Computed values

Calculations on tetradymite-type Sb$_2$SeTe$_2$ (+1.2% uniaxial strain parallel to [0001]) with PBE+D3(BJ) yield an a of 4.175 angstrom, a cell length c of 29.66 angstrom, a crystal density of 6.429 g/cm^3, a ⟨d$_{NN}$⟩ of 2.987 angstrom, a d$_{min}$(Se–first shell) of 2.996 angstrom and a longest center-to-vertex distance in the Se coordination polyhedron of 2.996 angstrom. When unstrained Sb2SeTe2 (rhombohedral tetradymite, R-3m) is measured, a = 4.178, c = 29.896 Å (300 K, hexagonal setting, powder XRD).
Calculations on cubic CaF$_2$ (sheared by +6.75% between the [001] and [110] axes) with DFT-PBEsol yield an E(ε) − E(0) of 6.256 meV atom⁻¹ and a τ of 2.222 GPa.
With DFT-r2SCAN, we obtain for TiTaNbAl9 [Fmm2] a mean atomic volume of 16 Å³/atom.
Calculations on antiperovskite Sc3InC [Pm-3m] with MACE-MPA-0 (machine-learned potential) yield a mean atomic volume of 19 Å³/atom.
With MACE-MPA-0 (machine-learned potential), we obtain for Ca2LaRuO6 [R-3] (remark: not the ground state) an elastic stiffness coefficient c$_{44}$ of 44.97 GPa, a ν$_H$ of 0.316, a polycrystalline longitudinal sound velocity of 6.154 km/s, a polycrystalline shear wave velocity of 3.192 km/s and a θ$_D$^el of 438.5 K.
With rSCAN, we obtain for NiAgIn [P3m1] (-2% uniaxial strain along [1-100]) an electronic DOS in a window of about ±0.2 eV centered on the Fermi energy of 0.464 states/eV per atom.
With GW (G0W0 from PBE), we obtain for B1 KF a theoretical band-gap energy of 9.8 eV. As measured, it has a band gap of 11.0 eV (rock-salt, approximate).
With DFT-r2SCAN, we obtain for IrPd2NiGe2 [P-4m2] (+2.4% uniaxial strain along [100]) a mean atomic volume of 15 Å³/atom.
With DFT-PBE, we obtain for CeNi$_4$Si [Cmmm] an a of 5.079 angstrom, a b-axis lattice constant of 8.175 angstrom, a cell length c of 4.023 angstrom, a crystal density of 8.011 g/cm^3 and a ⟨d$_{NN}$⟩ of 2.466 angstrom.
Calculations on In$_2$Te$_5$ [I4/m] with DFT-r2SCAN (remark: without LO-TO splitting) yield a top zone-centre optical mode of 192 cm^-1.
Calculations on an atomically thin sheet of TaSe$_2$ (uniaxial strain of -2% in the sheet plane, transverse to the shortest primitive vector) with DFT-PBE (remark: without LO-TO splitting) yield a top zone-centre optical mode of 257 cm^-1.
Calculations on Ge$_2$ZrO$_6$ [Immm] with DFT-PBE yield a mean atomic volume of 10 Å³/atom.
With DFT-PBE, we obtain for cubic NdAlO$_3$ a net spin moment of 0.6 μB/atom.
With SCAN, we obtain for ZB InP a mean atomic volume of 26 Å³/atom. Measurements on it find a volume of 25.03 Å³/atom (diffraction).
Calculations on ordered Ga$_{0.5}$Al$_{0.5}$Bi [Pmc2$_1$] with MACE-MPA-0 (machine-learned potential) yield a bulk modulus B of 44 GPa.
Calculations on Pb$_2$SrCl$_6$ [I4/mmm] with DFT (LDA) yield a harmonic mean of the directional hole effective masses of 2.051 m₀.